ZrZnAg2 [I-4m2] was studied in r2SCAN+SOC, where its theoretical VBM–CBM gap equals 0.00 eV. Sc2In2AlN5 [R3m] (at 8 GPa) was studied in PBEsol, where its theoretical VBM–CBM gap equals 1.75 eV. Within HSE06, AlW5 [P4/mmm] is found to have a theoretical VBM–CBM gap of 0.00 eV. barium oxide (BaO) [P63mc] (lattice parameters set to PbO values) was studied in vdW-DF2, where its theoretical VBM–CBM gap equals 1.48 eV. Experimentally, unstrained BaO (rocksalt, Fm-3m) has a band gap of 4.0 eV. rhombohedral BaTiO3 [R3m] (+1.5% uniaxial strain along [11-20]) was studied in DD-PBE0, where its theoretical VBM–CBM gap equals 3.68 eV. Measurements on unstrained BaTiO3 (P4mm) find a band gap of 3.15 eV. Within HSE06, Rh3Pd [P-6m2] is found to have a theoretical VBM–CBM gap of 0.00 eV. Within WC, SnHfO4 [Pmmm] is found to have a theoretical VBM–CBM gap of 2.05 eV. ordered In0.5Al0.5P [I-42d] ((001) biaxial strain, ε_∥ = +3%, ε_⊥ = 0) was studied in HSE06, where its theoretical VBM–CBM gap equals 2.15 eV. In the lab, In0.5Al0.5P (alloy, F-43m) shows a smallest direct gap of 2.69 eV (film, 5 K). Al4PtLaGe2 [R-3m] was studied in HSE06, where its theoretical VBM–CBM gap equals 0.00 eV. CsCd4P3 [P4/mmm] was studied in r2SCAN, where its theoretical VBM–CBM gap equals 0.77 eV. Within r2SCAN+rVV10, mercuric sulfate (HgSO4) [Pmn21] is found to have a theoretical VBM–CBM gap of 1.92 eV. Experimentally, it has a band gap of 4.13 eV (298 K, UV-Vis-NIR transmittance). Within WC, Pb2CdS2Se [P1] is found to have a theoretical VBM–CBM gap of 0.70 eV.